Q: What does rev-vdW-DF2 give for Co₄CuFeSc₂C₂ [I4/mmm, #139]?
A: The formation enthalpy is -0.24 eV atom⁻¹.

Task: estimate the r2SCAN+SOC result for AlV₃ [P4/mmm, #123].
Answer: mean atomic volume 13.7 Å3/atom

Task: estimate the PET-OMat-S (machine-learned potential) result for CdNaCsS₂ [I4̄m2, #119].
Answer: frequency of the lowest Γ-point optical mode (negative values denote imaginary frequencies) 30.23 1/cm, lattice thermal conductivity (κxx + κyy + κzz)/3 at 300 K 0.761 W/m·K, phonon thermal conductivity perpendicular to the c-axis at 300 K 0.989 W/m·K, lattice thermal conductivity in the c direction at 300 K 0.306 W/m·K and average lattice thermal conductivity of the isotopically pure crystal at 300 K 0.764 W/m·K

Q: What does r2SCAN+D4 give for AgSr₂LiSb₂ [P6̄m2, #187]?
A: The hole effective mass mh* harmonically averaged over directions is 0.125 m_e.

Q: What does DFT-r2SCAN give for zinc telluride (ZnTe)?
A: The lattice thermal conductivity (κxx + κyy + κzz)/3 at 300 K is 20.41 W/m·K and the average lattice thermal conductivity of the isotopically pure crystal at 300 K is 21.39 W/m·K.
In experiments on it, the thermal conductivity is 18 W/(m K) (300 K).

Task: estimate the HSE06+D3(BJ) result for 2H-tungsten diselenide (+3% strain applied along the [112̄0] axis).
Answer: theoretical direct gap Eg,dir 1.766 eV
In experiments on unstrained WSe2 (P63/mmc), the smallest direct gap is 1.62 eV (300 K, piezoreflectance).

Task: estimate the rSCAN result for CrV₂Ti [P4/mmm, #123].
Answer: D(E) averaged from about 0.2 eV below to about 0.2 eV above EF 1.494 states/eV per atom and mean Fermi velocity ⟨vF⟩ 2.919 10⁵ m/s

Q: What does DFT-PBEsol give for AlSc₇N₈ [P4/mmm, #123]?
A: The elastic stiffness constant C44 is 174.4 GPa, the ν_VRH is 0.192, the longitudinal acoustic velocity (polycrystalline average) is 10.02 km s⁻¹, the speed of sound (shear waves, polycrystal) is 6.189 km s⁻¹ and the elastic Debye temperature θD is 918.1 K.

Task: estimate the PET-MAD-S 1.6 (machine-learned potential) result for NbLaBa₂O₆ [C2/m, #12] (-2% strain applied along the [100] axis) (remark: without LO-TO splitting).
Answer: highest Γ-point phonon frequency 752 1/cm

Q: What does rVV10 give for Sn2CdO2Cl2 [C2/m] (on the lattice of Sn2ZnO2Cl2) (remark: without LO-TO splitting)?
A: The highest Γ-point phonon frequency is 490 1/cm.

Q: What does DFT-r2SCAN give for Al₃AuNi₄ [P4/mmm, #123]?
A: The mean atomic volume is 12.3 Å3/atom.

Task: estimate the MACE-MPA-0 (machine-learned potential) result for Ta2Nb2Mo3Pt [Pmmm].
Answer: formation enthalpy -0.25 eV atom⁻¹